PET-OMat-S (machine-learned potential) predicts that tetragonal ordered Sc0.5Al0.5N (No. 123) has a G_Hill of 164.3 GPa, a Young's modulus (Voigt–Reuss–Hill average) of 390.7 GPa, an elastic constant C11 of 454.1 GPa, an elastic constant C12 of 55.24 GPa, an elastic constant C13 of 124.0 GPa and an elastic constant C33 of 368.7 GPa. DFT (LDA) gives Ir4CoCu4Al7 (Cmm2) a net spin moment of 0.12 Bohr magnetons per atom. DFT (PBEsol) gives body-centered cubic niobium metal a mean atomic volume of 17.5 Å³ per atom. As measured, it has a volume of 17.98 Å³/atom (diffraction). DFT (PBEsol) predicts that monoclinic gallium aluminum oxide GaAlO3 (No. 8) (+2% (100) biaxial strain) has a computed direct band gap of 3.166 eV. Experimentally, GaAlO3 (alloy, R-3c) has a band gap of 6.45 eV (film, XPS energy-loss onset).